Calculated properties

r²SCAN gives Li₂BeO₂ [P4₂/nmc] a net spin moment of 0.00 Bohr magnetons per atom.
r²SCAN predicts that a (0001)-oriented Ti₃NbMn₆Al₂ surface [P3m1] has a specific surface energy of 2.37 J m⁻².
r²SCAN gives cubic perovskite strontium ferrate(IV) [Pm3̄m] a formation enthalpy of -2.28 eV per atom.
r2SCAN+U gives TiTcO4 [I-4m2] a formation enthalpy of -2.44 eV per atom.
r2SCAN+U predicts that YNiNbO₅ [P1̄] has a formation enthalpy of -2.91 eV per atom.
r2SCAN+rVV10 predicts that Rb₂HgSnTe₄ [I4̄2m] has a volume per atom of 36.0 Å3/atom. Experiment gives it a volume of 35.31 Å³/atom (100 K, diffraction).
r²SCAN gives MnAl₃ [I4/mmm] a calculated E_gap of 0.00 eV. In the lab, MnAl3 (phase not stated) shows a band gap of 0 eV (metallic, no gap).
r²SCAN gives La₂CdIn [Fm3̄m] a formation enthalpy of -0.53 eV per atom.
r²SCAN gives VNiSi₂ [I4/mmm] a formation enthalpy of -0.22 eV per atom.
r2SCAN+rVV10 gives Ni₃RuSb₃ [Cmcm] a formation enthalpy of -0.12 eV per atom.
r²SCAN gives Ba₂OsC₂ [Pnma] a net spin moment of 0.00 Bohr magnetons per atom.
r²SCAN gives BaRu2O5 [P63mc] a formation enthalpy of -1.69 eV per atom.
r2SCAN+rVV10 gives Ga₃P₄ [P1̄] a volume per atom of 19.7 Å3/atom.
r2SCAN+rVV10 gives AgSiTe₂ [P2₁/c] (spin-paired calculation) a calculated smallest direct gap of 1.54 eV.
G₀W₀@r2SCAN, before the exciton predicts that Zn₇Be₅Si₆O₂₄ [P1] has a calculated QP gap Eg (G₀W₀, no e–h interaction) of 6.90 eV.
r2SCAN+rVV10 predicts that CuHgSbSe₃ [Cc] has a net spin moment of 0.00 Bohr magnetons per atom.
r2SCAN+rVV10 gives a (131)-oriented BaHgSnTe₄ surface [Fdd2] a specific surface energy of 0.38 J m⁻².
r2SCAN+rVV10 predicts that HfFe₃Ag₂As₄ [P4mm] (remark: the magnetic order is undecided) has a net spin moment of 0.81 Bohr magnetons per atom.
HSE06 gives Sr₃IrO₅ [C2/c] (remark: the magnetic order is undecided) a net spin moment of 0.04 Bohr magnetons per atom.
r²SCAN gives Mg₄Cu₃Zn₁₁ [C2/m] a ρ of 6.25 g/cm^3, a cohesive energy (E_coh) of 2.08 eV per atom and a DOS(EF) of 0.224 per eV per atom.
r2SCAN+rVV10 predicts that the (113) surface of ScCoPdIn [P4/nmm] has a vacuum work function of 4.06 eV.
r²SCAN gives BaCu3SbO5 [C2/c] a calculated E_gap of 0.24 eV.
r2SCAN+rVV10 gives BiInNbTe₅ [P3] a ρ of 6.46 g/cm^3, an E_hull (compound itself excluded from the hull) of 109 meV/atom, a cohesive energy (E_coh) of 3.37 eV per atom and a DOS(EF) of 0.27 per eV per atom.
r2SCAN+U+rVV10 predicts that ZnNiSb2O5 [P1] has a formation enthalpy of -1.39 eV per atom.
r2SCAN+rVV10 predicts that Sc₂S₉ [C2/c] has a formation enthalpy of -0.95 eV per atom.
rev-vdW-DF2 predicts that NO2 [P1] has a net spin moment of 0.00 Bohr magnetons per atom.
r2SCANh gives half-Heusler LiMgP [F4̄3m] a calculated smallest direct gap of 3.62 eV, a ρ of 1.93 g/cm^3 and an E_hull (compound itself excluded from the hull) of -90 meV/atom.
r²SCAN predicts that AlGe [Cmcm] has a net spin moment of 0.00 Bohr magnetons per atom.
r2SCANh gives orthorhombic lithium manganese(III) oxide a volume per atom of 9.1 Å3/atom. Experiment gives it a volume of 9.23 Å³/atom (diffraction).
HSE06 predicts that BaFe₂S₄ [I422] has a calculated E_gap of 2.44 eV.
r2SCAN+rVV10 gives As (arsenic) [R3̄m] a bulk modulus B0 of 30 GPa.
HSE06 predicts that LuB3O6 [Ibam] has a calculated smallest direct gap of 7.21 eV.